Calculated properties

PBE0@PBE gives a free-standing 2D crystal of Ge2BiSb3Te8 (under an in-plane biaxial strain of +0.75%) a calculated energy band gap of 1.20 eV.

PBEsol predicts that orthorhombic CaPbNb2O6 (space group Amm2, #38) (-3% strain applied along the [100] axis) has a calculated energy band gap of 0.00 eV.

GW (G0W0@PBE) gives trigonal lithium thioindate (space group P3m1, #156) a calculated energy band gap of 1.95 eV. As measured, LiInS2 (orthorhombic wurtzite-type (beta-NaFeO2 type), Pna21) has a band gap of 3.57 eV (single crystal, 300 K, optical absorption edge).

PBE gives OsTe2 (space group Pa-3) a calculated energy band gap of 0.00 eV.